According to HSE06 hybrid DFT, the Sc-Zr-Mo compound ScZrMo4 [#216] has a Poisson's ratio (Hill average) of 0.346, a longitudinal speed of sound in a polycrystal of 5.887 km/s, a transverse speed of sound in a polycrystal of 2.860 km/s and an elastic Debye temperature of 365.6 K.

According to DFT (PBEsol), magnesium tin selenide (MgSn4Se5) [#166] has a volume of 25.3 Å³/atom.

At the r2SCAN meta-GGA level, the Rh-Cu-In compound RhCu2In [#123] shows a formation energy of -0.19 eV/atom.

According to N12, tantalum selenide (TaSe2) [#166] (-0.75% uniaxial strain along [11-20]) has a density of states within about 0.2 eV of the Fermi level of 0.548 states/eV per atom and a mean Fermi velocity of 4.918 10⁵ m/s.

According to DFT (PBEsol), ordered RbK0.5Na0.5PtC2 [#8] has a transverse speed of sound in a polycrystal of 1.900 km/s and an elastic Debye temperature of 220.6 K.

At the AM05 level, ordered TaAs0.5P0.5 [#26] shows a density of states within about 0.2 eV of the Fermi level of 0.295 states/eV per atom.

According to PET-MAD-S 1.6 (machine-learned potential), the Sr-Sc-Ga compound SrScGa [#129] has a highest zone-centre vibration of the computed cell of 258.6 cm⁻¹.

According to SevenNet-0 (machine-learned potential), CrIn2O8Sb [#65] (remark: without LO-TO splitting) has a highest zone-center phonon of 683 cm-1.

According to PET-OMat-S (machine-learned potential), Rh2PtAl [P4/mmm] has an elastic constant C44 of 129.0 GPa, a Poisson's ratio (Hill average) of 0.342, a longitudinal speed of sound in a polycrystal of 5.021 km/s, a transverse speed of sound in a polycrystal of 2.458 km/s and an elastic Debye temperature of 338.3 K.

According to r2SCAN meta-GGA, CdIn2SiAs4 [I-42m] has a volume of 26.2 Å³/atom.

At the mBEEF level, the Hf-Pd-Zn compound HfPd6Zn [#123] shows a density of states within about 0.2 eV of the Fermi level of 0.755 states/eV per atom.

At the HISS level, ordered Mg0.25Zn0.25Hg0.5S [#121] shows an elastic Debye temperature of 238.8 K.

According to DFT (PBEsol), cesium lithium zirconium fluoride (CsLiZrF6) [#149] has a volume of 18.5 Å³/atom.

According to r2SCAN meta-GGA, cesium lanthanum oxide (CsLaO2) [#166] (remark: doubtful) has a hole mass (harmonic mean over directions) of 1.168 m_e.

At the DFT (PBEsol) level, barium titanium tin selenide (Ba2TiSnSe6) [#225] shows a bulk modulus of 54 GPa.

According to DFT (PBEsol), francium silver titanium telluride (Fr2Ag2TiTe4) [#21] has a formation energy of -0.68 eV/atom.

At the HSE06 hybrid DFT level, ordered TaSi1.5Ge2.5 [#160] shows a calculated band gap of 0.00 eV.

According to r2SCAN meta-GGA, cesium lead bromide (Cs2PbBr4) [#12] (-2% biaxial strain in the (010) plane) has a lattice constant a of 13.73 Å, a lattice constant b of 4.717 Å, a lattice constant c of 9.410 Å, a density of 4.757 g/cm³, a mean distance to the nearest neighbour of 3.201 Å and a shortest distance from Pb to its first shell of neighbours of 2.997 Å.

According to DFT (PBEsol), tantalum tungsten molybdenum arsenide (TaWMo2As4) [#25] (on the lattice of TaWMo2P4) has an electron-phonon coupling constant λ of 0.261 and an electrons' mean free path at 300 K of 8.809 nm.

At the DFT-LDA level, BaOSeZn [#156] (remark: without LO-TO splitting) shows a highest zone-center phonon of 535 cm-1.

At the PET-OMat-S (machine-learned potential) level, ordered Ga0.5Al0.5As0.5Sb0.5 [#160] shows an elastic constant C44 of 29.23 GPa, a Poisson's ratio (Hill average) of 0.248, a Vickers hardness (empirical estimate) of 4.751 GPa, a longitudinal speed of sound in a polycrystal of 4.568 km/s, a transverse speed of sound in a polycrystal of 2.644 km/s and an elastic Debye temperature of 291.0 K.

According to r2SCAN meta-GGA, ilmenite CdSnO3 [R-3] (-2.4% biaxial strain in the (10-10) plane) has a lattice constant c of 14.66 Å, a density of 7.320 g/cm³, a mean distance to the nearest neighbour of 2.069 Å, a shortest distance from Cd to its first shell of neighbours of 2.191 Å, a longest distance from Cd to its first shell of neighbours of 2.492 Å and a strain normal to the (10-10) plane of 2.244 %. As measured, unstrained CdSnO3 (R-3) has a = 5.453, c = 14.96 Å. As measured, unstrained CdSnO3 (perovskite type, Pnma) has a density of 7.615 g/cm³ (X-ray cell volume).

At the r2SCAN meta-GGA level, ordered MgS0.8Te0.2 [#119] shows a volume of 24.6 Å³/atom.

At the SCAN+rVV10 level, thallium gallium aluminum phosphide (TlGaAlP3) [#156] shows a volume of 22.2 Å³/atom.